| Crystal | Symmetry | System | Method | Remark | Result | measured |
|---|---|---|---|---|---|---|
| Be<sub>4</sub>WO<sub>7</sub> | P6<sub>3</sub>mc | - | DFT (r2SCAN) | - | volume per atom 9 A^3/atom | - |
| ScNbO<sub>4</sub> | I4<sub>1</sub>md | - | DFT (r2SCAN) | - | E<sub>f</sub> -3.3 eV/atom | - |
| AgCd<sub>4</sub> | P-3m1 | - | r2SCAN+rVV10 | - | calculated density 9.24 g/cc; energy relative to the most stable decomposition products 44 meV atom⁻¹; cohesive energy E<sub>c</sub> 1.70 eV/atom; density of states at the Fermi energy 0.25 per eV per atom | - |
| TbTh2Al7 | Cmmm | - | DFT (r2SCAN) | - | calculated density 6.28 g/cc; density of states at the Fermi energy 0.578 per eV per atom | - |
| Ba<sub>2</sub>PtBi | Fm-3m | - | DFT (r2SCAN) | - | volume per atom 34 A^3/atom | - |
| SbOF<sub>3</sub> | Cmc2<sub>1</sub> | - | HSE06+D3 | - | calculated lowest direct bandgap 4.58 eV; calculated density 4.86 g/cc; energy relative to the most stable decomposition products 6 meV atom⁻¹ | - |
| Eu<sub>2</sub>O<sub>2</sub>I | P-3m1 | - | DFT (r2SCAN) | the magnetic order is undecided | highest magnetic moment on any atom 6.31 Bohr magnetons; saturation magnetic polarisation J<sub>s</sub> 1.38 T; spin polarization ratio at the Fermi energy (absolute value) 100 %; energetic preference for ferromagnetism over the lowest-lying alternative ordering 2 meV per magnetic atom | - |
| Si: silicon with 1 B and 1 H added, and 3 Si removed, structure 1498f8 | - | - | DFT (r2SCAN) | - | E − E<sub>initial</sub> -1.91 eV | - |
| CaIrSi | P2<sub>1</sub>3 | - | DFT (r2SCAN) | - | volume per atom 21 A^3/atom | - |
| Ge: the Ge(001) surface with 3 P and 3 H added, structure 1bff27 | - | - | Our DFT code (PBEsol) | - | E − E<sub>initial</sub> 0.16 eV | - |
| Ca(H2PO2)2 | C2/c | - | DFT (r2SCAN) | - | magnetization M 0.0 μB/atom | - |
| K<sub>2</sub>MoO<sub>4</sub> | C2/m | - | DD-r2SCANH with spin-orbit coupling | - | energy by which the lowest direct gap exceeds the band gap with the DD-r2SCANH functional 0.15 eV | - |
| Pd<sub>8</sub>P | P4/nmm | (113) surface plane | DFT (r2SCAN) | - | workfunction 5.1 eV | - |
| 45 nm P-doped Si layer (1×10²¹ cm⁻³) on a substrate doped with B (1×10¹⁸ cm⁻³) after annealing at 1250 °C for 0.0027 s with the interstitial concentration scaled by a factor of 0.48 | - | - | Our DFT code (PBEsol) | - | drive-in length 5.36 nm; R<sub>s</sub> 103 Ω/sq; doping abruptness at the junction 0.618 nm/decade; active dopant conc. (surface) 42.6 10¹⁹ cm⁻³ | - |
| KPt2 | Imma | no spin | r2SCAN+rVV10 | - | volume per atom 21 A^3/atom | - |
| Li<sub>3</sub>Ba<sub>3</sub>Zn<sub>2</sub>P<sub>2</sub> | R3m | (0001) surface plane | DFT-PBE | - | activation energy for dissociative chemisorption of gaseous N<sub>2</sub> (PBE) 0.70 eV; E<sub>a</sub> for N<sub>2</sub>* dissociation (PBE) 1.24 eV; PBE TS energy for dissociative adsorption of N<sub>2</sub> 0.70 eV; PBE E<sub>ads</sub> of molecular N<sub>2</sub> -0.54 eV; E<sub>ads</sub>(dissociated N<sub>2</sub>, adjacent fragments, PBE) -0.65 eV | - |
| SrNi2Ge2 | I4/mmm | (101) surface, no spin | DFT (r2SCAN) | - | workfunction 4.3 eV | - |
| NaMgIrH<sub>6</sub> | F-43m | - | DFT (r2SCAN) | - | volume per atom 9 A^3/atom | - |
| SiO2: α-quartz with 2 N and 1 O added, structure 50bbee | - | - | Our DFT code (PBEsol) | - | E − E<sub>initial</sub> -9.44 eV | - |
| reidite (ZrSiO<sub>4</sub>) | I4<sub>1</sub>/a | - | DFT (r2SCAN) | - | volume per atom 10 A^3/atom | volume = 9.81 Å³/atom (diffraction) |
| alpha-NaAlH<sub>4</sub> | - | - | DFT (r2SCAN) | - | E<sub>f</sub> -0.2 eV/atom | formation enthalpy = -27 kcal/mol (298 K, crystalline) |
| Mg(OH)<sub>2</sub> | R-3m | (0001) surface plane | r2SCAN+rVV10 | - | specific surface energy 0.2 J/m^2 | - |
| WS<sub>2</sub> (dopant: Ta, doping density: 10^20.4/cm³, growth: 900 °C at anion share 0.45) | - | - | VASP (PBEsol with hybrid band edges) | - | base-10 logarithm of the hole concentration per cm³ 19.49; log₁₀ solid solubility (cm⁻³) 20.51; supersaturation in energy terms -0.182 eV | - |
| three-coordinated O vacancy next to the Sc dopant in ZrO<sub>2</sub> (Δμ(O) = −4.5 eV) | - | - | VASP (HSE06 single points, Freysoldt) | - | thermal trap depth of the first electron 1.35 eV; photoionization energy of the first trapped electron 2.37 eV; effective electron correlation energy U 0.598 eV; E<sub>binding</sub> 0.784 eV | - |